{"formula": "ZrPt2Cu", "sg": "I4/mmm", "case": "on the lattice of TiPt2Cu", "xc": "SevenNet-0 (machine-learned potential)", "lowest ω_opt(Γ) (< 0 if imaginary) [1/cm]": 120.2}
{"formula": "Al2Ga3Y", "sg": "P-3m1", "xc": "r2SCAN", "ρ(300 K) [μΩ·cm]": 14}
{"formula": "ZnLiKTe2", "sg": "Cm", "xc": "DD-r²SCANH", "calculated VBM–CBM gap [eV]": 2.2}
{"formula": "ZrCu4S4", "sg": "I-42m", "xc": "r²SCAN+D3(BJ)", "remark": "without LO-TO splitting", "highest phonon wavenumber at q = 0 (without LO–TO splitting) [1/cm]": 438}
{"formula": "KCuCdS2", "sg": "Cmme", "xc": "LDA", "mean atomic volume [Å³/atom]": 22}
{"formula": "Ti2Hf", "sg": "P-6m2", "xc": "r2SCAN", "remark": "doubtful: two programs disagree under PBEsol", "phonon resistivity ρ_ph parallel to c at T = 300 K [μΩ·cm]": 59.48}
{"formula": "Nb4B2SnSb", "sg": "P-6m2", "xc": "rSCAN", "remark": "doubtful: it includes the strain energy of another functional's geometry", "formation energy from the elements [eV/atom]": -0.5}
{"formula": "Cu2Ti3", "sg": "I4/mmm", "case": "at 4 GPa", "xc": "EAM (force field)", "mean atomic volume [Å³/atom]": 15}
{"formula": "ZnHf2N", "sg": "R-3m", "xc": "PET-OMat-S (machine-learned potential)", "remark": "without LO-TO splitting", "highest phonon wavenumber at q = 0 (without LO–TO splitting) [1/cm]": 523}
{"formula": "OsNaO3", "sg": "R-3c", "measured": "OsNaO3 (Pnma): band gap = 0.1 eV (extrapolated to 0 K, by optical conductivity)", "xc": "r2SCAN", "calculated VBM–CBM gap [eV]": 0.6}
{"formula": "delafossite AgAlO2", "sg": "R-3m", "measured": "band gap = 3.2 eV (3-layer polytype, powder, diffuse reflectance)", "xc": "GW (G0W0 from HSE06)", "calculated VBM–CBM gap [eV]": 3.3}
{"formula": "TaHfWMo", "sg": "P4mm", "case": "on the lattice of TaNbWMo", "xc": "HSE06", "density of electronic states g(E) within roughly 0.2 eV on either side of the Fermi level [states/eV per atom]": 0.920, "mean carrier speed at the Fermi energy [10⁵ m/s]": 6.079}
{"formula": "In2KCs2I5", "sg": "C2/m", "xc": "N12", "mean atomic volume [Å³/atom]": 49}
{"formula": "cinnabar-type mercury(II) oxide", "measured": "HgO (Imm2): volume = 16.13 Å³/atom (diffraction)", "xc": "r²SCAN+D3(BJ)", "remark": "doubtful: two programs disagree under rev-vdW-DF2", "mean atomic volume [Å³/atom]": 16}
{"formula": "GaRuMg", "sg": "Pmmm", "case": "+0.8% biaxial strain in the (100) plane", "xc": "SG4", "mean atomic volume [Å³/atom]": 18}
{"formula": "AlWN3", "sg": "Ama2", "xc": "PBEsol", "remark": "doubtful", "hole effective mass (harmonic mean over directions) [m₀]": 2.728}
{"formula": "Al6GaP2As5", "sg": "R3m", "xc": "HSE06", "calculated E_g (direct) [eV]": 2.434}
{"formula": "CdTi2", "sg": "P6_3/mmc", "xc": "r2SCAN", "calculated VBM–CBM gap [eV]": 0.0}
{"formula": "15R-silicon carbide", "case": "+0.8% uniaxial strain along [11-20]", "xc": "PBEsol", "ΔE vs. the undeformed cell [meV atom⁻¹]": 0.945, "axial stress under uniaxial loading (tensile positive) [GPa]": 3.642}
{"formula": "GaIn3N3Sb", "sg": "Pmm2", "xc": "optB88-vdW", "density of electronic states g(E) within roughly 0.2 eV on either side of the Fermi level [states/eV per atom]": 0.143}
{"formula": "CSi4", "sg": "I-4m2", "xc": "PBEsol", "density of electronic states g(E) within roughly 0.2 eV on either side of the Fermi level [states/eV per atom]": 0.102}
{"formula": "boron monoselenide (BSe)", "sg": "R-3m", "case": "at 1 GPa", "xc": "PBEsol on HSE06 bands + SOC", "isotropically averaged electron mobility μ_e at 300 K [cm2/V·s]": 518.3, "basal-plane electron mobility at 300 K [cm2/V·s]": 556.8, "c-axis electron mobility μ_n (300 K) [cm2/V·s]": 441.2, "hole mobility in the ab plane at 300 K [cm2/V·s]": 277.6}
{"formula": "AlGa2InSb4", "sg": "R3m", "xc": "PBEsol", "formation energy from the elements [eV/atom]": -0.1}
{"formula": "TlGaPBi", "sg": "Cc", "xc": "r2SCAN", "density of electronic states g(E) within roughly 0.2 eV on either side of the Fermi level [states/eV per atom]": 0.027}
{"formula": "Hg2Ge2P3Bi", "sg": "C2", "xc": "r2SCAN", "lowest ω_opt(Γ) (< 0 if imaginary) [1/cm]": 22.26}
{"formula": "Si2S3O", "sg": "C2", "xc": "HSE06", "calculated E_g (direct) [eV]": 4.520}
{"formula": "CdZn2BeTe4", "sg": "P-42m", "xc": "SCAN", "mean atomic volume [Å³/atom]": 28}
{"formula": "TiSe", "sg": "P-6m2", "xc": "BEEF-vdW", "lowest ω_opt(Γ) (< 0 if imaginary) [1/cm]": 251.4}
{"formula": "AlAgZr", "sg": "P-6m2", "case": "-1.5% uniaxial strain along [0001]", "xc": "r2SCAN", "mean strain normal to the load axis [%]": 0.485}
{"formula": "Ga3InBa", "sg": "I-4m2", "case": "+3% biaxial strain in the (001) plane", "xc": "HSE06", "mean atomic volume [Å³/atom]": 25}
{"formula": "calcium tungsten oxide (CaWO4)", "sg": "I4_1/a", "case": "+2% uniaxial strain along [001]", "xc": "mBEEF", "ΔE vs. the undeformed cell [meV atom⁻¹]": 1.581, "axial stress under uniaxial loading (tensile positive) [GPa]": 1.873}
{"formula": "Ir2RuW", "sg": "I4/mmm", "xc": "PBEsol", "ρ(300 K) [μΩ·cm]": 16}